First-principles data

Crystal; Space group; System; Functional; Cell volume per atom [Å³/atom]; measured
CaLiAs; I4/mmm; -; optB86b-vdW; 21.6; -
trigonal TaReS₂Se₂; P3m1; -; r²SCAN+D3(BJ); 19.8; -
AgCu2AuSn2; I4mm; -; vdW-DF-cx; 18.2; -
monoclinic Te₃SeO₈; C2; under 2 GPa; PBEsol; 13.8; Te3SeO8 (P-1) at ambient pressure: volume 14.64 Å³/atom (diffraction)
Cs2HgPbCl6; Fm-3m; -; PET-MAD-S 1.6 (machine-learned potential); 33.1; -
orthorhombic MgHgO₂; Pmmn; -; PET-OMAD-S (machine-learned potential); 12.1; -
Ti5HfCN5; P3m1; -; HSE03; 9.8; -
orthorhombic Zn₅STe₄; Imm2; -; LDA; 25.2; -
orthorhombic Cd₄Al; Immm; -; LDA; 19.3; -
BaCaS2; R-3m; -; r²SCAN; 27.9; -
Au2S; Pn-3m; at 1 GPa; r²SCAN; 24.2; Au2S (Pn-3m) at ambient pressure: volume 21.09 Å³/atom (diffraction)
monoclinic CsRb₂NbSe₃Te; Cm; -; HISS; 40.2; -
rhombohedral Ga₃B₂P₃Sb₂; R3m; under biaxial strain of +0.5% in the (0001) plane; HSE06; 19.7; -
monoclinic SrH₂PbO₂BrCl; Cm; ε_[100] = +3%, uniaxial; MS0; 19.3; -
orthorhombic HfTiZr₂N; Pmmm; -; HSE12; 17.4; -
wurtzite MgTe; -; -; PET-MAD-S 1.6+D3(BJ) (machine-learned potential); 33.2; volume 32.42 Å³/atom (diffraction)
LiNb3O8; C2/c; -; MACE-MPA-0 (machine-learned potential); 12.2; LiNb3O8 (P21/c): volume 11.40 Å³/atom (diffraction)
Rb3NbO4; Imm2; -; PBEsol; 23.7; -
beta-Ga₂Se₃; Cc; under biaxial strain of +1.5% in the (010) plane; PBEsol+D3; 24.5; unstrained Ga2Se3 (Cc): volume 24.56 Å³/atom (diffraction)
Ba5SSe4; Immm; -; PET-OMAD-S (machine-learned potential); 34.6; -
AlPS3Se; P1; -0.8% biaxial strain in the (001) plane; MS-PBEl; 25.1; -
trigonal TiSi₂C₃; P3m1; under biaxial strain of +0.5% in the (10-10) plane; PET-OMAD-S+D3(BJ) (machine-learned potential); 11.1; -
tetragonal Ti₃Sn; I4/mmm; -; LDA; 17.0; -
cubic ScPdNi₄; F-43m; ε_[110] = +3%, uniaxial; SevenNet-0 (machine-learned potential); 13.1; -
Al2BAs3; P3m1; +2% biaxial strain in the (0001) plane; PBEsol; 20.4; -
Be2ZnCdSe4; I-4; -; r²SCAN+D4; 20.7; -
Cs2NiF5; P4/mmm; -; PBEsol; 20.4; -
Zn₂SiO₄-II; -; under 3 GPa; r²SCAN; 11.1; Zn2SiO4 (R-3) at ambient pressure: volume 12.42 Å³/atom (diffraction)
CrB-type ScSi; -; ε_[010] = -2%, uniaxial; LDA; 17.0; -
cubic Sc₃ZnC; Pm-3m; -; r²SCAN; 18.2; -
Hf2Zr3Zn; P4/mmm; -; PET-OMat-S (machine-learned potential); 21.6; -
BaPb2S3; P-3m1; -; r²SCAN; 28.7; -